η-AuSn4 (Ccce) (-3% uniaxial strain along [100]) was studied in DFT (PBEsol), where its cell volume per atom equals 25 Å^3/atom. As measured, unstrained AuSn4 (Aea2) has a volume of 24.84 Å³/atom (diffraction).

ZnRhCuSi (F-43m) was studied in r2SCAN+SOC, where its cell volume per atom equals 13 Å^3/atom.

TiV2 (I4/mmm) was studied in DFT (PBEsol), where its cell volume per atom equals 14 Å^3/atom.

La2Ni4AsPN2 (Amm2) was studied in DFT (PBEsol), where its cell volume per atom equals 14 Å^3/atom.

Within r2SCAN meta-GGA, RuCoAl2 (Cmmm) is found to have a cell volume per atom of 12 Å^3/atom.

Within DFT (PBEsol), SrCaPt3Zn (R3m) (pressure: 5 GPa) is found to have a cell volume per atom of 18 Å^3/atom.

Within MACE-MPA-0 (machine-learned potential), Nb3Ir5 (Amm2) is found to have a cell volume per atom of 16 Å^3/atom.

CdSnSiO5 (C2/c) (pressure: 4 GPa) was studied in HSE06 hybrid DFT, where its cell volume per atom equals 12 Å^3/atom.

La2YGa (P4/mmm) was studied in r2SCAN meta-GGA, where its cell volume per atom equals 29 Å^3/atom.

Sc2TiCo3 (P2/m) was studied in r2SCAN meta-GGA (remark: doubtful), where its cell volume per atom equals 15 Å^3/atom.

CuSiAsTe (R3m) was studied in r2SCAN+SOC, where its cell volume per atom equals 23 Å^3/atom.

Within HSE12+SOC, purple plague (AuAl2) is found to have a cell volume per atom of 18 Å^3/atom. Measurements on it find a volume of 18.00 Å³/atom (diffraction).